| compound | space group | system | functional | volume per atom [Å³/atom] | measured |
|---|---|---|---|---|---|
| Ge15Si | F-43m | - | DFT (r2SCAN) | 22.6 | - |
| Ba4Pb3Ti4Nb4O24 | P-42m | - | DFT (r2SCAN) | 13.2 | - |
| Al2CS | R-3m | - | rev-vdW-DF2 | 15.5 | - |
| Cu5NiGa2S8 | P-42m | - | DFT (r2SCAN) | 17.9 | - |
| double perovskite Sr2ErNbO6 | - | - | r²SCAN+rVV10 | 13.8 | - |
| Mo5Ru3Al2 | P4/mmm | - | DFT (r2SCAN) | 14.6 | - |
| Y2ScCu15 | P6/mmm | - | DFT (r2SCAN) | 14.2 | - |
| wurtzite MgS | P63mc | - | DFT (r2SCAN) | 22.7 | MgS (Fm-3m): volume 17.61 Å³/atom (diffraction) |
| NaNpO4 | C2/m | - | r²SCAN+U | 14.4 | - |
| Sc3C2O | Immm | no spin | DFT (r2SCAN) | 12.2 | - |
| Ba2TiSiN4 | Pca21 | - | DFT (r2SCAN) | 15.9 | - |
| Cs4Cd2GeSiTe8 | P-42m | - | r²SCAN+rVV10 | 37.6 | - |